DFT results

We ran DFT-PBEsol on mercury selenide (P6₃/mmc) and found that its E_f is -0.09 eV per atom. In the lab, HgSe (F-43m) shows a formation enthalpy of -0.24 eV/atom (298 K, thermochemical tables).
When RuNiPt₅Al (Pmm2) is calculated with DFT-PBEsol, the E_f is -0.23 eV per atom.
We ran MACE-MPA-0 (machine-learned potential) on NbIr₂Al₅ (I4/mmm) and found that its E_f is -0.64 eV per atom.
We ran MACE-MPA-0 (machine-learned potential) on Sr₃HfGeO₇ (I4mm) and found that its E_f is -2.94 eV per atom.
When Li₃ErBi₂ (P3̄m1) is calculated with DFT-PBEsol, the E_f is -0.70 eV per atom.
When Sc₄NiIn₃ (P4/mmm) (in the ferromagnetic phase) is calculated with SOGGA11, the E_f is -0.51 eV per atom.
We ran DFT-r2SCAN on ZrGeSi₄N₈ (I4̄) and found that its E_f is -1.04 eV per atom.
We ran DFT-r2SCAN on La₂Pd₂Cu (C2/m) and found that its E_f is -0.66 eV per atom.
We ran DFT-PBEsol on BiY₂FeO₆ (R3) (remark: not the ground state) and found that its E_f is -2.35 eV per atom.
When SnGeTe₂ (R3̄m) is calculated with DFT-PBEsol, the E_f is -0.18 eV per atom.
We ran DFT-r2SCAN on NbB₁₂ (Fm3̄m) and found that its E_f is -0.03 eV per atom.
We ran DFT (LDA) on C6H28N6S6Ge2 (P-1) (remark: doubtful: the cell isn't fully relaxed) and found that its E_f is -0.49 eV per atom.
We ran DFT-PBEsol on CaCu₄P₂ (R3̄m) and found that its E_f is -0.45 eV per atom.
We ran DFT-HSE06 on Co₆Mn₅Fe (C2/m) (remark: doubtful: it relaxed to a cell whose proportions differ from the given one's by over 8%) and found that its E_f is -0.14 eV per atom.
We ran DFT-r2SCAN on cobalt distannide (Fddd) (remark: doubtful: it includes the strain energy of another functional's geometry) and found that its E_f is 0.13 eV per atom.
When NiAuPd₃In (P6̄m2) is calculated with DFT-r2SCAN, the E_f is -0.17 eV per atom.